[TM] spinel trisilicon tetranitride, -1.5% (111) biaxial strain: volume = 8.0 Å³ per atom [experiment: unstrained Si3N4 (P63/m): volume = 10.42 Å³/atom (diffraction)]